First-principles data

At the PET-OMat-S (machine-learned potential) level, GaAu<sub>7</sub> (space group Fm-3m, #225) shows a longitudinal speed of sound in a polycrystal of 2.811 km/s, a transverse speed of sound in a polycrystal of 0.661 km/s and an elastic Debye temperature of 86.09 K.
According to DFT (r2SCAN), InGaTe (space group P3m1) (-2% uniaxial strain along [0001]) has a lattice constant a of 4.273 Å, a lattice constant c of 5.219 Å, a density of 6.280 g/cm³, a mean distance to the nearest neighbour of 2.949 Å, a shortest distance from In to its first shell of neighbours of 2.996 Å and a longest distance from In to its first shell of neighbours of 3.144 Å.
At the DFT (r2SCAN) level, lead scandium tantalate (Pb<sub>2</sub>ScTaO<sub>6</sub>) (space group P4/mmm, #123) (remark: doubtful) shows a mean electron effective mass of 0.47 m_e.
According to hybrid DFT (HSE06), In<sub>2</sub>CdPt<sub>9</sub> (space group P-3m1, #164) has a density of states within about 0.4 eV of the Fermi level of 0.594 states/eV per atom, a highest zone-centre vibration of the computed cell of 187.4 cm⁻¹ and an energy of mixing from Pt3In and Pt3Cd in the Pm-3m structure of 0.133 meV/atom.
At the PET-MAD-S 1.6 (machine-learned potential) level, Mo<sub>5</sub>Sc (space group P4/mmm, #123) shows a lowest optical phonon at the zone centre (negative if imaginary) of 98.47 cm⁻¹.
According to PET-MAD-S 1.6 (machine-learned potential), InGa<sub>2</sub>N<sub>2</sub>As (space group P3m1, #156) (remark: without LO-TO splitting) has a highest zone-center phonon frequency of 624 cm-1.
At the DFT-PBEsol level, Cd<sub>2</sub>RaAs<sub>2</sub> (space group P-3m1, #164) shows an elastic constant C44 of 22.90 GPa, a Poisson's ratio (Hill average) of 0.271, a longitudinal speed of sound in a polycrystal of 3.451 km/s, a transverse speed of sound in a polycrystal of 1.934 km/s and an elastic Debye temperature of 211.7 K.
At the PET-MAD-S 1.6 (machine-learned potential) level, Al<sub>2</sub>GaN<sub>2</sub>As (space group Cm, #8) shows a shear modulus (Hill average) of 79.28 GPa, a Young's modulus (Hill average) of 200.5 GPa, a Poisson's ratio (Hill average) of 0.265, a Vickers hardness (empirical estimate) of 11.97 GPa, a longitudinal speed of sound in a polycrystal of 7.389 km/s and a transverse speed of sound in a polycrystal of 4.181 km/s.
At the PET-OMat-S (machine-learned potential) level, half-Heusler RuZrTe (under uniaxial strain of +2.4% in the [111] direction) shows a lowest optical phonon at the zone centre (negative if imaginary) of 163.5 cm⁻¹.
According to TM, PbHf<sub>2</sub>Ba<sub>3</sub>O<sub>9</sub> (space group P-3m1, #164) has a calculated smallest direct gap of 3.240 eV.
At the hybrid DFT (HSE06) level, VSrF<sub>6</sub> (space group R-3m, #166) (+2% (11-20) biaxial strain, out-of-plane dimension fixed) shows a largest spin moment on one atom of 0.830 μB, an energy relative to the unstrained cell of 2.054 meV/atom and a mean in-plane stress, positive in tension of 1.794 GPa.
At the hybrid DFT (HSE06) level, Ba2SnOS3 (space group Immm) (remark: without LO-TO splitting) shows a highest zone-center phonon frequency of 492 cm-1.
At the rSCAN level, CdHg3S4 (space group P-43m) (on the lattice of MgHg3S4) shows a calculated smallest direct gap of 0.254 eV.
At the DFT-PBEsol level, ordered Ba<sub>0.5</sub>Sr<sub>0.5</sub>Cl<sub>2</sub> (space group R-3m, #166) shows an elastic constant C33 of 50.26 GPa, an elastic constant C44 of 17.65 GPa, a Poisson's ratio (Hill average) of 0.331, a longitudinal speed of sound in a polycrystal of 3.947 km/s, a transverse speed of sound in a polycrystal of 1.982 km/s and an elastic Debye temperature of 214.3 K.
At the PET-OMat-S+D3(BJ) (machine-learned potential) level, B1 calcia (-2% isotropic strain within the (110) plane) (remark: without LO-TO splitting) shows a highest zone-center phonon frequency of 323 cm-1. In experiments on unstrained CaO (Fm-3m), the highest zone-centre phonon is 311 cm⁻¹.
According to DFT-PBEsol, Ta<sub>2</sub>Nb<sub>2</sub>CN<sub>3</sub> (space group P3m1, #156) has a volume of 10.8 Å³/atom.